Calculated properties

CoNiP (cobalt nickel phosphide) (P4/nmm, no. 129) / r²SCAN / DOS within ~0.2 eV of EF: 0.167 states/eV per atom / Hill shear modulus: 97.45 GPa / Hill-averaged Young's modulus: 256.2 GPa / elastic stiffness constant C11: 315.1 GPa / elastic stiffness constant C12: 167.7 GPa / elastic stiffness constant C13: 166.2 GPa
PdF2 (palladium fluoride) (Fm-3m, no. 225) / rSCAN / DOS within ~0.2 eV of EF: 1.863 states/eV per atom / Fermi velocity averaged over the Fermi surface: 1.666 10⁵ m/s / energy relative to the rutile phase: 240.0 meV atom⁻¹
C46H26Br6N8O12 (P-1, no. 2) / SOGGA (remark: doubtful) / hole conductivity effective mass (directional harmonic mean): 7.941 mₑ
MnNi2As (P4/mmm), -0.8% biaxial strain in the (001) plane / PBEsol+DMFT / maximum dynamically screened moment of a d shell in the paramagnetic state: 2.833 Bohr magnetons / largest instantaneous d-shell magnetic moment: 3.155 Bohr magnetons
Zr4O2SbS (P-6m2, no. 187) / GGA-PBEsol / volume: 16 Å³ per atom
C6H6S6 (P2_1/c, no. 14), uniaxial [010] strain of +1.6% / r²SCAN+D4 / volume: 14 Å³ per atom [experiment: unstrained C6H6S6 (P21/c): volume = 14.51 Å³/atom (293 K, diffraction)]
Y-Co-Ni compound YCo3Ni2 (P6/mmm, no. 191), parallel magnetic moments / r²SCAN / DOS within ~0.2 eV of EF: 0.887 states/eV per atom / spin polarisation near the Fermi level: -66.71 % / highest spin moment of any atom: 1.867 Bohr magnetons
K3SbO4 (Imm2) / HSE / volume: 24 Å³ per atom
Na2YBiO4 (P2/m) / GGA-PBEsol / volume: 14 Å³ per atom
rock-salt NaCl (Fm-3m), +1.5% biaxial strain in the (110) plane / GW (G0W0 from PBE) / calculated minimum direct energy gap: 7.912 eV [experiment: unstrained NaCl (Fm-3m): band gap = 8.6 eV (298 K)]
AgHg2GaTe4 (I-42m) / SCAN (remark: doubtful: it includes the strain energy of another functional's geometry) / ΔEf: -0.2 eV per atom
KTaO3 (Pm-3m), +2.25% shear strain between [110] and [001] / HSE / calculated minimum direct energy gap: 4.072 eV / strain-induced change in total energy: 2.213 meV atom⁻¹ / τ: 2.477 GPa [experiment: unstrained KTaO3 (Pm-3m): smallest direct gap = 4.35 eV (single crystal, spectroscopic ellipsometry)]
Pb3CdSe2Te2 (R-3m), -1.5% biaxial strain in the (11-20) plane / LDA / calculated band gap: 0.5 eV
Co-Pd-Ni compound CoPd2Ni9 (P4/mmm, no. 123) / GGA-PBEsol / magnetization M: 0.7 μB per atom
CaFeIrGe2 (calcium iron iridium germanide) (I-4m2, no. 119) / PBEsol+DMFT / maximum dynamically screened moment of a d shell in the paramagnetic state: 0.831 Bohr magnetons / largest instantaneous d-shell magnetic moment: 1.890 Bohr magnetons / quasiparticle mass enhancement: 1.738
C7H5NS5 (P-1, no. 2), uniaxial [100] strain of -1% / HISS (remark: doubtful) / hole conductivity effective mass (directional harmonic mean): 1.651 mₑ